Q: What does SOGGA11-X give for Ga3P2As (Pmn2_1)?
A: The theoretical smallest direct gap is 3.847 eV.

Q: What does HSE06 give for thallium(I) hexafluoroantimonate (TlSbF6) (R-3m) (+3% shear strain between [1-100] and [11-20])?
A: The theoretical smallest direct gap is 5.780 eV.

Task: estimate the PBE0-1/3 result for GaAl2P2As (P3m1).
Answer: theoretical smallest direct gap 3.815 eV

Q: What does LDA give for CuAl2AsTe2 (I-4m2)?
A: The theoretical smallest direct gap is 0.921 eV.

Task: estimate the HSE06 result for AgAlS2 (R-3m).
Answer: theoretical smallest direct gap 3.229 eV
Measurements on AgAlS2 (chalcopyrite, I-42d) find a band gap of 3.13 eV.

Task: estimate the DD-RSH-CAM result for LaYS3 (Cmcm).
Answer: theoretical smallest direct gap 2.394 eV
Measurements on LaYS3 (P21/m) find a band gap of 2.0 eV (at an unstated temperature).

Task: estimate the HSE06 result for BaLaAuTe3 (Cmcm).
Answer: theoretical smallest direct gap 1.722 eV

Task: estimate the RS-DDH result for Ag2PbBr4 (C2/m) (+0.75% biaxial strain in the (010) plane).
Answer: theoretical smallest direct gap 4.234 eV

Task: estimate the HSE06+D3 result for PNO2F6 (C2/m) (at 1 GPa).
Answer: theoretical smallest direct gap 5.866 eV

Q: What does BEEF-vdW give for ordered Sn0.5Ge2.5N4 (F-43m) (-1.6% biaxial strain in the (001) plane)?
A: The theoretical smallest direct gap is 1.466 eV.

Q: What does HSE06 give for β-trisilicon tetranitride (-0.75% uniaxial strain along [11-20])?
A: The theoretical smallest direct gap is 6.006 eV.
As measured, unstrained Si3N4 (c (cubic), Fd-3m) has a band gap of 4.8 eV.

Q: What does r2SCANh give for Ba3As2P4N8O6 (P-1) (+2.4% uniaxial strain along [001], other dimensions held)?
A: The theoretical smallest direct gap is 5.094 eV, the E_strain is 4.976 meV atom⁻¹ and the uniaxial tensile stress (negative in compression) is 4.751 GPa.

Q: What does LDA+U+SOC give for HgTe (P42/mnm) (remark: doubtful: the gap is so narrow that the bands may be crossed or inverted)?
A: The theoretical smallest direct gap is 0.091 eV.
In the lab, HgTe (F-43m) shows a band gap of 0 eV (a semimetal, at an unstated temperature).

Task: estimate the HSEsol+SOC result for Zn2PbO4 (Fd-3m).
Answer: theoretical smallest direct gap 1.128 eV

Task: estimate the DD-r2SCANH result for InB4P4Sb (I-4).
Answer: theoretical smallest direct gap 2.157 eV

Task: estimate the r2SCAN result for NaGeAs (R3m).
Answer: theoretical smallest direct gap 0.972 eV